Computed values

Task: estimate the HSE06 hybrid DFT result for monoclinic HfTeS (Cm).
Answer: calculated smallest direct band-gap energy E_g,dir 1.49 eV

Q: What does r²SCAN+U+rVV10 give for corundum-type cobalt sesquioxide?
A: The calculated smallest direct band-gap energy E_g,dir is 2.44 eV.

Task: estimate the HSE06 hybrid DFT result for monoclinic Pd₅Li₄O₁₂ (C2/c).
Answer: calculated smallest direct band-gap energy E_g,dir 2.54 eV

Task: estimate the HSE06 hybrid DFT result for tetragonal K₂CN₂ (dipotassium cyanamide) (I4/mmm).
Answer: calculated smallest direct band-gap energy E_g,dir 4.20 eV

Q: What does GGA-PBE give for Sr2CaMoO6 (P21/c)?
A: The calculated smallest direct band-gap energy E_g,dir is 2.44 eV.
Experimentally, Sr2CaMoO6 (P21/c) has a band gap of 2.7 eV (powder, diffuse reflectance).

Q: What does HSE06 hybrid DFT give for Na3LuBr6 (P21/c)?
A: The calculated smallest direct band-gap energy E_g,dir is 5.55 eV.

Task: estimate the HSE06 hybrid DFT result for hexagonal TaKSe₃ (P6₃mc).
Answer: calculated smallest direct band-gap energy E_g,dir 0.22 eV

Q: What does GGA-PBE give for tetragonal SrKH₃ (P4/nmm)?
A: The calculated smallest direct band-gap energy E_g,dir is 3.66 eV.

Task: estimate the HSE06 hybrid DFT result for rhombohedral LuKO₂ (R3̄m).
Answer: calculated smallest direct band-gap energy E_g,dir 5.45 eV

Q: What does HSE06 hybrid DFT give for monoclinic MnCu₂Te₂ (C2/c)?
A: The calculated smallest direct band-gap energy E_g,dir is 0.97 eV.

Q: What does HSE06 hybrid DFT give for tetragonal VTl₂LiO₄ (I4̄)?
A: The calculated smallest direct band-gap energy E_g,dir is 3.86 eV.

Task: estimate the r²SCAN+U result for CoO(OH) (Pmn21).
Answer: calculated smallest direct band-gap energy E_g,dir 2.45 eV

Task: estimate the HSE06 hybrid DFT result for orthorhombic La₂LiHO₃ (Immm).
Answer: calculated smallest direct band-gap energy E_g,dir 3.96 eV

Task: estimate the GGA-PBE result for spinel lithium zinc chloride.
Answer: calculated smallest direct band-gap energy E_g,dir 4.14 eV

Task: estimate the HSE06 hybrid DFT result for rhombohedral ScNaSe₂ (R3̄m).
Answer: calculated smallest direct band-gap energy E_g,dir 3.05 eV

Task: estimate the GGA-PBE result for B2O2S (R3).
Answer: calculated smallest direct band-gap energy E_g,dir 4.25 eV